formula; space group; system; functional; result; observed
orthorhombic HfO2; Pbcn, #60; +1.5% strain applied along the [001] axis; GW (G₀W₀@r2SCAN); calculated minimum vertical band gap 6.786 eV; unstrained HfO2 (monoclinic, P21/c): smallest direct gap 5.61 eV (powder, 300 K, diffuse reflectance)
rhombohedral Sr2AgO2I; R-3m, #166; -; DD-r2SCANH; "calculated minimum vertical band gap 4.714 eV; median photon energy of the optical transitions 8.873 eV"; -